Calculated properties

DD-r2SCANH with spin-orbit coupling predicts that tetragonal Ba3Zr2S7 [No. 136] (r2SCAN+rVV10 optimized structure) has a computed band gap Eg of 1.88 eV. In the lab, it shows a band gap of 1.28 eV (single crystal, 295 K, photoluminescence peak).

rev-vdW-DF2 predicts that B2 TmCd has a B0 of 66 GPa.

LAK gives orthorhombic CsSCN [No. 62] a heat of formation of -0.60 eV per atom. In experiments on it, the formation enthalpy is -50 kcal/mol, or -0.542 eV/atom (298 K, thiocyanate).

LAK predicts that CdCl2 [R-3m] has a heat of formation of -1.53 eV per atom. Experimentally, CdCl2 (R-3m) has a formation enthalpy of -391.5 kJ/mol (C19, 298.15 K).